Computed values

Task: estimate the HSE03 result for monoclinic AlIn2Se2P2 (C2/m).
Answer: volume 22.2 Å³/atom

Q: What does optB88-vdW give for trigonal ZrNb2Te6 (P-31m)?
A: The volume is 28.4 Å³/atom.

Q: What does PET-OMat-S (machine-learned potential) give for rhombohedral Ti3In2 (R-3m)?
A: The volume is 19.1 Å³/atom.

Q: What does DFT-PBEsol give for tetragonal Rh3Cu2In (P4/mmm)?
A: The volume is 13.8 Å³/atom.

Task: estimate the DFT-HSE06 result for β-bismuth tetratitanate (under biaxial strain of -1% in the (001) plane).
Answer: volume 12.0 Å³/atom
When unstrained Bi2Ti4O11 (C2/m) is measured, the volume is 12.24 Å³/atom (diffraction).

Q: What does DFT-HSE06 give for rhombohedral MgCd3S2Se2 (R3m)?
A: The volume is 21.0 Å³/atom.

Q: What does DFT-PBEsol give for tetragonal HfTiN2O (I4mm) (under biaxial strain of -0.8% in the (110) plane)?
A: The volume is 15.3 Å³/atom.

Task: estimate the DFT-r2SCAN result for tetragonal WMoPt4 (P4/mmm).
Answer: volume 15.3 Å³/atom

Task: estimate the N12 result for orthorhombic Zn2Hg2SeTe3 (Pmm2).
Answer: volume 30.1 Å³/atom

Q: What does TM give for tetragonal BaAgGa3 (I-4m2)?
A: The volume is 22.0 Å³/atom.

Q: What does DFT-PBEsol give for monoclinic CdInGaSe2Te2 (C2) (ε_[001] = +2.4%, uniaxial)?
A: The volume is 30.4 Å³/atom.

Task: estimate the DFT-HSE06 result for trigonal BaSr2ZrAl2O9 (P-3m1) (under biaxial strain of -1% in the (0001) plane).
Answer: volume 12.1 Å³/atom

Q: What does DFT-r2SCAN give for rhombohedral Li2LuO6Cl (R-3) (at 8 GPa)?
A: The volume is 9.3 Å³/atom.

Task: estimate the r²SCAN+D3(BJ) result for orthorhombic Rb2PdS2 (Immm).
Answer: volume 25.8 Å³/atom

Q: What does DFT (LDA) give for YTi2Al6 (P6/mmm)?
A: The volume is 16.8 Å³/atom.

Q: What does DFT-r2SCAN give for tetragonal Cs5AuO2S (P4/mmm)?
A: The volume is 36.8 Å³/atom.

Task: estimate the DFT (LDA) result for orthorhombic KNa2As (Pmmn).
Answer: volume 27.4 Å³/atom

Q: What does DFT (LDA) give for orthorhombic RbK2F3 (Immm)?
A: The volume is 19.2 Å³/atom.

Task: estimate the PET-MAD-S 1.6 (machine-learned potential) result for orthorhombic In3AlNSb3 (Amm2).
Answer: volume 28.0 Å³/atom

Task: estimate the WC result for stannite silver zinc tin sulfide (under biaxial strain of +1.5% in the (001) plane).
Answer: volume 22.9 Å³/atom

Q: What does SCAN give for tetragonal Li3ReO4 (I-42m) (at 10 GPa)?
A: The volume is 9.5 Å³/atom.

Q: What does rev-vdW-DF2 give for orthorhombic ReRh2 (Immm)?
A: The volume is 14.1 Å³/atom.

Task: estimate the DFT-PBEsol result for monoclinic Sn5S2SeTe2 (C2/m).
Answer: volume 27.0 Å³/atom

Q: What does DFT-HSE06 give for triclinic BeCu2SnSeS3 (P1) (at 5 GPa)?
A: The volume is 18.2 Å³/atom.